{"formula": "RbO3", "sg": "P21", "xc": "r2SCAN shifted to the HSE06 gap", "static index of refraction (electronic only)": 1.58, "ε_∞": 2.51, "n(589 nm)": 1.62, "Δn (long-wavelength limit)": 0.290, "optical anisotropy Δn (589 nm)": 0.344, "Abbe number (ν_d)": 18}
{"formula": "orthorhombic bismuth iron oxide", "xc": "r2SCAN+U shifted to the HSE06 gap", "static index of refraction (electronic only)": 2.59, "ε_∞": 6.68, "n(589 nm)": 2.75, "Δn (long-wavelength limit)": 0.036, "optical anisotropy Δn (589 nm)": 0.040, "Abbe number (ν_d)": 11, "experimental value": "BiFeO3 (R3c): refractive index = 2.91 (at 1550 nm, 298 K, polycrystalline film, spectroscopic ellipsometry); BiFeO3 (R3c): size of the birefringence = 0.34 (at 550 nm, optically negative, 297 K, retardation measured on an oblique cut)"}
{"formula": "silver gallium telluride AgGa4Te7", "sg": "No. 31", "xc": "r2SCAN+rVV10 shifted to the HSE06 gap", "static index of refraction (electronic only)": 3.56, "ε_∞": 12.7, "n(589 nm)": 3.15, "Δn (long-wavelength limit)": 1.183, "optical anisotropy Δn (589 nm)": 0.882, "direct absorption onset at α = 1 μm⁻¹ [eV]": 0.65}
{"formula": "C9H13N3O4", "sg": "No. 2", "xc": "r2SCAN+rVV10 shifted to the HSE06 gap", "static index of refraction (electronic only)": 1.68, "ε_∞": 2.81, "n(589 nm)": 1.71, "Δn (long-wavelength limit)": 0.304, "optical anisotropy Δn (589 nm)": 0.329, "Abbe number (ν_d)": 30}
{"formula": "barium calcium chloride Ba4CaCl10", "sg": "No. 166", "xc": "r2SCAN+rVV10 shifted to the HSE06 gap", "static index of refraction (electronic only)": 1.71, "ε_∞": 2.91, "n(589 nm)": 1.73, "Δn (long-wavelength limit)": 0.001, "optical anisotropy Δn (589 nm)": 0.001, "Abbe number (ν_d)": 47}
{"formula": "AgAlSeS", "sg": "I212121", "xc": "r2SCAN shifted to the HSE06 gap", "static index of refraction (electronic only)": 2.35, "ε_∞": 5.52, "n(589 nm)": 2.47, "Δn (long-wavelength limit)": 0.060, "optical anisotropy Δn (589 nm)": 0.062, "direct absorption onset at α = 1 μm⁻¹ [eV]": 2.87}
{"formula": "thallium mercury fluoride Tl2HgF8", "sg": "No. 12", "xc": "r2SCAN shifted to the HSE06 gap", "static index of refraction (electronic only)": 1.68, "ε_∞": 2.83, "n(589 nm)": 1.72, "Δn (long-wavelength limit)": 0.077, "optical anisotropy Δn (589 nm)": 0.083, "direct absorption onset at α = 1 μm⁻¹ [eV]": 3.68}
{"formula": "C12H8Br2CoN4", "sg": "No. 58", "xc": "r2SCAN+rVV10 shifted to the HSE06 gap", "static index of refraction (electronic only)": 1.80, "ε_∞": 3.23, "n(589 nm)": 1.85, "Δn (long-wavelength limit)": 0.294, "optical anisotropy Δn (589 nm)": 0.320, "Abbe number (ν_d)": 21}
{"formula": "lanthanum cobalt tin oxide La2CoSnO6", "sg": "No. 14", "xc": "r2SCAN+U shifted to the HSE06 gap", "static index of refraction (electronic only)": 2.06, "ε_∞": 4.25, "n(589 nm)": 2.10, "Δn (long-wavelength limit)": 0.024, "optical anisotropy Δn (589 nm)": 0.025, "Abbe number (ν_d)": 36}
{"formula": "potassium lithium niobium selenide KLi2NbSe4", "sg": "No. 121", "xc": "r2SCAN+rVV10 shifted to the HSE06 gap", "static index of refraction (electronic only)": 2.39, "ε_∞": 5.71, "n(589 nm)": 2.70, "Δn (long-wavelength limit)": 0.001, "optical anisotropy Δn (589 nm)": 0.065, "direct absorption onset at α = 1 μm⁻¹ [eV]": 2.36}
{"formula": "Rb5AuPoO2", "sg": "P4/mmm", "xc": "r2SCAN+rVV10 shifted to the HSE06 gap", "static index of refraction (electronic only)": 1.86, "ε_∞": 3.48, "n(589 nm)": 1.95, "Δn (long-wavelength limit)": 0.115, "optical anisotropy Δn (589 nm)": 0.157, "direct absorption onset at α = 1 μm⁻¹ [eV]": 2.81}
{"formula": "RbLiHfS3", "sg": "Cmcm", "xc": "r2SCAN shifted to the HSE06 gap", "static index of refraction (electronic only)": 2.33, "ε_∞": 5.43, "n(589 nm)": 2.52, "Δn (long-wavelength limit)": 0.238, "optical anisotropy Δn (589 nm)": 0.375, "direct absorption onset at α = 1 μm⁻¹ [eV]": 2.66}
{"formula": "thallium lead uranium oxide Tl4PbU3O12", "sg": "No. 229", "xc": "r2SCAN shifted to the HSE06 gap + SOC", "static index of refraction (electronic only)": 2.31, "ε_∞": 5.33, "n(589 nm)": 2.41, "Abbe number (ν_d)": 18, "direct absorption onset at α = 1 μm⁻¹ [eV]": 3.21, "computed blueshift of the absorption onset from the bandgap [eV]": 0.27}
{"formula": "PbV2(P2O7)2", "sg": "No. 2", "xc": "r2SCAN+U shifted to the HSE06 gap", "static index of refraction (electronic only)": 1.76, "ε_∞": 3.09, "n(589 nm)": 1.79, "Δn (long-wavelength limit)": 0.062, "optical anisotropy Δn (589 nm)": 0.072, "Abbe number (ν_d)": 37}
{"formula": "Ag3In(IO3)6", "sg": "No. 2", "xc": "r2SCAN shifted to the HSE06 gap", "static index of refraction (electronic only)": 2.04, "ε_∞": 4.17, "n(589 nm)": 2.10, "Δn (long-wavelength limit)": 0.109, "optical anisotropy Δn (589 nm)": 0.120, "Abbe number (ν_d)": 23}
{"formula": "KLiZnP2O7", "sg": "No. 26", "xc": "r2SCAN shifted to the HSE06 gap", "static index of refraction (electronic only)": 1.55, "ε_∞": 2.41, "n(589 nm)": 1.56, "Δn (long-wavelength limit)": 0.008, "optical anisotropy Δn (589 nm)": 0.008, "Abbe number (ν_d)": 77}